We ran DFT (r2SCAN) on SrMgCu2Zn2 (space group #164) (lattice fixed to that of SrMgAu2Zn2) and found that its density of electronic states g(E) within roughly 0.2 eV on either side of the Fermi level is 0.415 states/eV per atom. We ran vdW-DF-cx on Cu3Sn (space group #139) (lattice fixed to that of Cu3Ge) and found that its density of electronic states g(E) within roughly 0.2 eV on either side of the Fermi level is 0.205 states/eV per atom and its Fermi-surface average of vF is 10.77 10⁵ m/s. We ran BLYP on VRuAuZn (space group #216) and found that its density of electronic states g(E) within roughly 0.2 eV on either side of the Fermi level is 1.151 states/eV per atom, its Fermi-surface average of vF is 2.305 10⁵ m/s, its spin polarization near EF is 37.64 % and its largest local magnetic moment (spin contribution) is 1.353 μ_B. When Sn3S2Te4 (space group #156) (lattice fixed to that of Zr3S2Te4) is calculated with r2SCAN+rVV10, the density of electronic states g(E) within roughly 0.2 eV on either side of the Fermi level is 0.289 states/eV per atom. When EuC2 (space group #139) is calculated with DFT (r2SCAN), the density of electronic states g(E) within roughly 0.2 eV on either side of the Fermi level is 1.536 states/eV per atom, the Fermi-surface average of vF is 0.809 10⁵ m/s, the spin polarization near EF is 93.32 % and the largest local magnetic moment (spin contribution) is 6.631 μ_B. When V3C2N (space group #71) ((001) plane strained biaxially by +1.5%) is calculated with hybrid DFT (HSE06), the density of electronic states g(E) within roughly 0.2 eV on either side of the Fermi level is 0.431 states/eV per atom. We ran GAM on WMo (space group P21/m) and found that its density of electronic states g(E) within roughly 0.2 eV on either side of the Fermi level is 0.481 states/eV per atom, its Fermi-surface average of vF is 6.787 10⁵ m/s and its ΔE (vs. Cmmm phase) is 0.13 meV atom⁻¹. When Ta3VMo2 (space group #123) is calculated with WC, the density of electronic states g(E) within roughly 0.2 eV on either side of the Fermi level is 1.070 states/eV per atom. When SrAu4Sb (space group #216) is calculated with DFT (PBEsol), the density of electronic states g(E) within roughly 0.2 eV on either side of the Fermi level is 0.340 states/eV per atom, the Hill-averaged shear modulus GH is 26.08 GPa, the VRH-averaged elastic modulus E is 72.30 GPa, the C11 is 134.8 GPa, the C12 is 91.05 GPa and the C44 is 29.35 GPa. When cubic perovskite BaNbO3 is calculated with LDA+SOC, the density of electronic states g(E) within roughly 0.2 eV on either side of the Fermi level is 0.235 states/eV per atom. We ran DFT (r2SCAN) on La2PdCuGe2 (space group #187) (+2.4% [1-100] uniaxial strain) and found that its density of electronic states g(E) within roughly 0.2 eV on either side of the Fermi level is 0.555 states/eV per atom, its strain energy is 4.567 meV atom⁻¹ and its σ (uniaxial, tension positive) is 2.529 GPa. We ran TM on L12 MnNi3 ((001) plane strained biaxially by +1.6%) and found that its density of electronic states g(E) within roughly 0.2 eV on either side of the Fermi level is 0.746 states/eV per atom, its Fermi-surface average of vF is 3.279 10⁵ m/s, its spin polarization near EF is 5.98 %, its largest local magnetic moment (spin contribution) is 3.329 μ_B, its strain energy is 4.433 meV atom⁻¹ and its ⟨σ∥⟩ (tension positive) is 4.299 GPa. Experimentally, unstrained MnNi3 (Pm-3m) has an ordered moment of 3.5 μB (for Mn, roughly). We ran hybrid DFT (HSE06) on Y2Fe2CSi2 (space group C2/m) (at 1.5 GPa) and found that its density of electronic states g(E) within roughly 0.2 eV on either side of the Fermi level is 0.270 states/eV per atom. When NiPt (space group #166) ((10-10) plane strained biaxially by +2.25%) is calculated with rev-vdW-DF2, the density of electronic states g(E) within roughly 0.2 eV on either side of the Fermi level is 1.553 states/eV per atom, the Fermi-surface average of vF is 3.163 10⁵ m/s, the spin polarization near EF is -66.62 % and the largest local magnetic moment (spin contribution) is 0.766 μ_B. Experiment gives unstrained Ni0.5Pt0.5 (alloy, Fm-3m) an ordered moment of 0.28 μB (for Ni, magnetic diffuse neutron scattering). When Ca2MnO3 (space group #71) is calculated with DFT-LDA, the density of electronic states g(E) within roughly 0.2 eV on either side of the Fermi level is 0.184 states/eV per atom, the spin polarization near EF is -16.31 % and the largest local magnetic moment (spin contribution) is 2.909 μ_B. We ran rev-vdW-DF2 on HfZrSe3Te (space group #156) and found that its density of electronic states g(E) within roughly 0.2 eV on either side of the Fermi level is 0.202 states/eV per atom.